Simulation summary

Within DFT (PBE), orthorhombic AgAl₃ [No. 65] is found to have an atomic volume of 16.8 Å³/atom.
Co2Pt3Si10 [I4/mmm] (at 4.5 GPa) was studied in r2SCAN meta-GGA, where its atomic volume equals 14.1 Å³/atom.
Within DFT (PBEsol), triclinic TaNb₂WO₈ [No. 2] (uniaxial strain ε = -1% along [010]) is found to have an atomic volume of 11.4 Å³/atom.
monoclinic InB₄Sb₅ [No. 8] was studied in DFT-LDA, where its atomic volume equals 20.3 Å³/atom.
Within r2SCAN meta-GGA, Ga3As2Sb [P3m1] is found to have an atomic volume of 24.8 Å³/atom.
Within MACE-MPA-0+D3(BJ) (machine-learned potential), Mo2S3Te [P3m1] (P3m1 order with 20% unlike pairs) is found to have an atomic volume of 19.2 Å³/atom.
Within PW91, orthorhombic TaNbN₂ [No. 44] is found to have an atomic volume of 11.0 Å³/atom.
Ni3Au3Sn2 [Pm] was studied in DFT (PBEsol), where its atomic volume equals 15.5 Å³/atom.
Within PET-OMAD-S (machine-learned potential), tetragonal LiSr₂CBr [No. 123] is found to have an atomic volume of 23.9 Å³/atom.
Within DFT (PBEsol), Au4TiS4 [I-42m] is found to have an atomic volume of 20.9 Å³/atom.
orthorhombic La₂TiO₅ (uniaxial strain ε = -3% along [100]) was studied in DFT (PBE), where its atomic volume equals 15.5 Å³/atom. As measured, unstrained La2TiO5 (Pnma) has a volume of 15.47 Å³/atom (diffraction).
rhombohedral MgZnO₂ [No. 160] (biaxial ε∥ = +1%, (0001) plane) was studied in DFT (PBE), where its atomic volume equals 12.4 Å³/atom.
Within r2SCAN meta-GGA, monoclinic ScCu₂InO₄ [No. 12] is found to have an atomic volume of 13.3 Å³/atom.
Within PET-MAD-S 1.6 (machine-learned potential), trigonal Ga₂AlAs₃ [No. 156] is found to have an atomic volume of 22.9 Å³/atom.
K4SnS4 [P-43m] (+0.75% biaxial strain in the (001) plane) was studied in PBEsol+D3(BJ), where its atomic volume equals 28.1 Å³/atom.
trigonal In₂Ga₂SSe₃ [No. 156] (biaxial ε∥ = -2%, (0001) plane) was studied in MACE-MPA-0+D3(BJ) (machine-learned potential), where its atomic volume equals 26.0 Å³/atom.
Within DFT (PBE), monoclinic Fe₂HgZn₄ [No. 10] is found to have an atomic volume of 15.4 Å³/atom.
Within PET-OMAD-S (machine-learned potential), monoclinic Ga₂Al₂GeO₈ [No. 12] is found to have an atomic volume of 10.3 Å³/atom.
Within DFT (PBE), cubic K₂AgCrF₆ [No. 225] is found to have an atomic volume of 16.2 Å³/atom.
Within DFT (PBE), trigonal InGaAl₂N₄ [No. 156] (biaxial ε∥ = -1%, (0001) plane) is found to have an atomic volume of 12.0 Å³/atom.
Within r2SCAN meta-GGA, Ag2MgHgAs2S6 [P1] (-1.5% uniaxial strain along [100]) is found to have an atomic volume of 22.1 Å³/atom.
trigonal Ga₂ScB₃P₆ [No. 156] was studied in PW91, where its atomic volume equals 16.8 Å³/atom.
cubic K₂OsBr₆ [No. 225] was studied in DFT (PBEsol), where its atomic volume equals 29.5 Å³/atom. In experiments on K2OsBr6 (Fm-3m), the volume is 30.35 Å³/atom (diffraction).
2H-SiC [No. 186] (wurtzite starting geometry) was studied in revPBE, where its atomic volume equals 10.7 Å³/atom. When SiC (P63mc) is measured, the volume is 10.34 Å³/atom (diffraction).
monoclinic Sn₄Ge₂Se₃Te₃ [No. 10] (external pressure of 4 GPa) was studied in DFT-LDA, where its atomic volume equals 24.9 Å³/atom.
monoclinic ZnSnF₆ [No. 6] (biaxial ε∥ = -1%, (100) plane) was studied in SevenNet-0+D3(BJ) (machine-learned potential), where its atomic volume equals 12.9 Å³/atom. In experiments on unstrained ZnSnF6 (R-3), the volume is 13.55 Å³/atom (diffraction).
Within DFT (PBE), CaSO4 [F-43m] (-2% uniaxial strain along [111]) is found to have an atomic volume of 25.7 Å³/atom. Experimentally, unstrained CaSO4 (Cmcm) has a volume of 12.63 Å³/atom (diffraction).
zinc blende HfN (biaxial ε∥ = +2.4%, (001) plane) was studied in DFT (PBE), where its atomic volume equals 15.0 Å³/atom. In experiments on unstrained HfN (Fm-3m), the volume is 11.53 Å³/atom (diffraction).
M'-LuTaO₄ was studied in DFT (PBEsol), where its atomic volume equals 11.8 Å³/atom. Experimentally, it has a volume of 11.92 Å³/atom (diffraction).
Within DFT (PBE), high quartz (SiO₂) is found to have an atomic volume of 14.0 Å³/atom. Experiment gives it a volume of 13.23 Å³/atom (diffraction).
Within DFT (PBE), CoNiSi2P2 [R3m] is found to have an atomic volume of 13.4 Å³/atom.
hexagonal RuAg [No. 187] was studied in SCAN, where its atomic volume equals 15.3 Å³/atom.